r²SCAN run on GaS, atomically thin sheet finished: electron affinity = 3.70 eV
r2SCAN+D3(BJ) run on TiSn2S4Se2 (P3m1), +6.75% shear strain between [1-100] and [0001] finished: energy relative to the unstrained cell = 3.757 meV/atom, shear stress = 0.825 GPa
LDA run on β-Si3N4 (P6_3/m), 4 GPa, relaxed from the P63 structure (remark: doubtful: it includes the strain energy of another functional's geometry) finished: enthalpy relative to the I-43d structure = -59.76 meV/atom
revTPSS run on HgC2Se2 (Pc) (remark: doubtful: it includes the strain energy of another functional's geometry) finished: formation energy = 0.55 eV per atom
MACE-MPA-0 (machine-learned potential) run on In6Sn (C2/m), -1.5% biaxial strain in the (001) plane (remark: doubtful: it relaxed to a cell whose proportions differ from the given one's by over 8%) finished: energy relative to the unstrained cell = 0.947 meV/atom, mean in-plane stress, positive in tension = -0.380 GPa
PBE+D3(BJ) run on WSnS4 (Pmma), -0.5% [010] uniaxial strain (remark: doubtful) finished: density of states within about 0.4 eV of the Fermi level = 0.323 states/eV per atom
LDA run on Ni2RhCo (Fm-3m) finished: net magnetic moment = 0.81 μB per atom
r²SCAN run on bcc Ta finished: density of states within about 0.2 eV of the Fermi level = 1.256 states/eV per atom, mean Fermi velocity = 6.176 10⁵ m/s, Drude plasma energy (mean over directions) = 8.855 eV, resistivity times mean free path, ρλ (mean over directions) = 4.337 10⁻¹⁶ Ω m² [expt.: plasma energy = 6.2 eV]
LDA run on KCuVN2 (P-4m2), -0.5% biaxial strain parallel to (001) (remark: doubtful) finished: net magnetic moment = 0.03 μB per atom
GGA-PBE run on SrPt5 (P6/mmm) finished: volume = 19.1 Å³ per atom [expt.: volume = 18.35 Å³/atom (diffraction)]
GGA-PBE run on AlB4N4P (R3m) finished: volume = 8.0 Å³ per atom
GGA-PBEsol run on Al4PSbAs2 (I-4), +2.4% biaxial strain in the (001) plane, other dimensions held (remark: without LO-TO splitting) finished: highest zone-center phonon frequency = 363 cm⁻¹
GGA-PBE run on Hf4SSeTe6, sheet, on the lattice of Mo4SSeTe6 finished: density of states within about 0.2 eV of the Fermi level = 0.397 states/eV per atom
GGA-PBEsol run on MgSnAs2 (R3m) (remark: doubtful) finished: density of states within about 0.2 eV of the Fermi level = 0.073 states/eV per atom
MACE-MPA-0 (machine-learned potential) run on ZrNbN2 (P4/mmm), -0.5% biaxial strain parallel to (001) finished: volume = 11.6 Å³ per atom
AM05 run on SnGe2Se3 (P-3m1), +3% biaxial strain parallel to (0001) finished: energy relative to the unstrained cell = 12.14 meV/atom, mean in-plane stress, positive in tension = 2.747 GPa
GGA-PBE run on MnS (P6_3/mmc), at 3 GPa finished: density of states at the Fermi level = 0.093 states/eV per atom, largest spin moment on one atom = 3.742 μB [expt.: MnS (α, Fm-3m) at ambient pressure: ordered moment = 5 μB (for Mn, low temperature, neutron diffraction)]
WC run on LaRu2BiO6 (R32) finished: net magnetic moment = 0.20 μB per atom
GGA-PBE run on ordered Cd0.5Zn0.5S (P-4m2), -4.5% biaxial strain parallel to (001) finished: energy relative to the unstrained cell = 21.11 meV/atom, mean in-plane stress, positive in tension = -3.287 GPa
MACE-MPA-0 (machine-learned potential) run on vacancy-ordered double perovskite Cs2SnCl6 (Fm-3m), +2.4% strain along [001], no Poisson relaxation finished: energy relative to the unstrained cell = 1.036 meV/atom, uniaxial stress, positive in tension = 0.364 GPa
GGA-PBE run on ordered Sn0.75Si0.25Se2 (Pmmm) finished: formation energy = -0.09 eV per atom
r²SCAN run on Hf3GeO8 (Cmmm), at 9 GPa finished: longest distance from O to its first shell of neighbours = 2.519 Å, change in volume = -3.145 %
r²SCAN run on RuZr2NbN4 (Cmmm) finished: computed band gap = 0.00 eV
GGA-PBEsol run on GeSi11 (P3m1) finished: formation energy = 0.00 eV per atom
rev-vdW-DF2 run on ordered MoSe0.5Te1.5 (P-3m1), P-3m1-type order, 5% pairs of dissimilar atoms finished: formation energy = -0.31 eV per atom
GFN1-xTB (tight binding) run on In2Ga3AlN6 (P3m1), -0.8% biaxial strain in the (11-20) plane finished: energy relative to the unstrained cell = 0.949 meV/atom, mean in-plane stress, positive in tension = -1.353 GPa
SCAN run on TiV2NbO8 (Cmm2), -3% uniaxial strain along [001] finished: net magnetic moment = 0.25 μB per atom
BLYP run on Ca2CdNiO6 (P4/mmm), on the lattice of Ca2CuNiO6 finished: density of states within about 0.2 eV of the Fermi level = 0.746 states/eV per atom, spin polarisation near the Fermi level = -47.31 %
rSCAN run on CuCl, sheet (remark: doubtful) finished: hole mass (harmonic mean over directions) = 3.187 m_e
rev-vdW-DF2 run on NbWS2Te2 (P3m1), -3% uniaxial strain along [11-20] finished: density of states within about 0.2 eV of the Fermi level = 0.673 states/eV per atom
LDA run on TlInSe2 (I4/mcm) finished: volume = 25.8 Å³ per atom [expt.: volume = 27.90 Å³/atom (diffraction)]
PBE+D3(BJ)-ATM+SOC run on HfTa (P-3m1) finished: density of states within about 0.2 eV of the Fermi level = 1.539 states/eV per atom, mean Fermi velocity = 2.804 10⁵ m/s